When AlB2-type hafnium diboride is calculated with PBEsol, the average volume per atom is 9.8 Å³/atom. As measured, it has a volume of 9.90 Å³/atom (diffraction).

When Mg6SnO8 (Fm-3m) (-1.5% biaxial strain in the (001) plane) is calculated with PBEsol, the average volume per atom is 10.2 Å³/atom.

We ran LDA on SnCdSSe (Pmm2) (remark: doubtful: it includes the strain energy of another functional's geometry) and found that its ΔH_f is -0.37 eV atom⁻¹.

We ran SevenNet-0 (machine-learned potential) on Hg2Sn2S3Te (Cm) and found that its ΔH_f is -0.24 eV atom⁻¹.

When Fe4Ca4P4CN3 (I4mm) is calculated with r2SCAN (remark: doubtful: it includes the strain energy of another functional's geometry), the ΔH_f is -0.78 eV atom⁻¹.

We ran PBEsol on L10 CoPt (P4/mmm) (spins parallel) and found that its average volume per atom is 12.9 Å³/atom. Measurements on CoPt (P4/mmm) find a volume of 13.34 Å³/atom (diffraction).

When HgCdBe6S8 (F-43m) is calculated with LDA, the ΔH_f is -0.93 eV atom⁻¹.

When rorisite (CaFCl) (P4/nmm) (under biaxial strain of -1.2% in the (001) plane) is calculated with HSE06 (remark: without LO-TO splitting), the highest optical phonon frequency at Γ is 348 1/cm.

When Al2In3As4Sb (R3m) is calculated with PBEsol, the ΔH_f is -0.21 eV atom⁻¹.

When Li4NCl (R-3m) is calculated with PBEsol, the average volume per atom is 12.3 Å³/atom.

We ran PET-OMat-S (machine-learned potential) on hafnium titanate (HfTiO4) (P-42_1m) (under biaxial strain of +1% in the (001) plane) and found that its strain-induced change in total energy is 2.391 meV/atom and its average in-plane stress (tensile positive) is 3.231 GPa.

When HfBa2GeO6 (P4/mmm) is calculated with HSE06, the calculated VBM–CBM gap is 4.71 eV.

When Ba2ScN4 (I4/mmm) (on the lattice of Ba2ScO4) is calculated with BLYP, the electronic density of states near the Fermi level (within about 0.2 eV) is 0.980 states/eV per atom.

We ran HISS on copper dialuminide (CuAl2) (I4/mmm) and found that its bulk modulus B_0 is 103 GPa. When CuAl2 (I4/mcm) is measured, the bulk modulus is 117 GPa (powder, equation of state fit).

When Sn2PtS3Se3 (P3m1) is calculated with r²SCAN+D3(BJ), the average volume per atom is 23.0 Å³/atom.

When In3Ni2Co (P-3m1) is calculated with PBEsol, the lattice constant a is 4.373 angstrom, the lattice constant c is 5.370 angstrom, the crystal density is 9.723 g/cm³ and the mean NN distance is 2.663 angstrom.

When RhIr3LaCa (R-3m) is calculated with PET-MAD-S 1.6 (machine-learned potential), the bulk modulus B_0 is 155 GPa.

When In2Ir2Fe2TiZr (P-4m2) is calculated with HSE12, the calculated smallest valence-to-conduction band gap at the same k-point is 1.530 eV.

When MoTi2CN2 (I4mm) (pressurized to 8 GPa) is calculated with HSE06, the calculated VBM–CBM gap is 0.00 eV.

When Mn5SeTe4 (I-4m2) is calculated with r2SCAN (remark: not the ground state), the second-order elastic constant C44 is 17.72 GPa, the maximum site-projected spin moment is 4.636 μ_B, the ν_VRH is 0.369, the longitudinal wave velocity of the polycrystalline aggregate is 3.665 km/s, the transverse elastic wave velocity in the polycrystal is 1.669 km/s and the θ_D from the mean sound velocity is 178.2 K.

We ran PBEsol on FeIr5 (Pm) (pressurized to 4 GPa) (remark: doubtful: a label or description may not fit the structure that was computed) and found that its lattice constant a is 2.698 angstrom, its lattice parameter b is 4.323 angstrom and its lattice constant c is 7.094 angstrom.

When molybdenum diphosphide (MoP2) (Cmc2_1) (uniaxial strain ε = -0.75% along [100]) is calculated with HSE06, the calculated VBM–CBM gap is 0.00 eV. In the lab, unstrained MoP2 (orthorhombic Cmc21) shows a band gap of 0 eV (metallic, no gap).

We ran r2SCAN on YLa7O12 (Pm) and found that its average volume per atom is 15.5 Å³/atom.

When Nb3TaGa4O16 (C2) is calculated with PBEsol, the CBM effective mass is 1.07 m_0.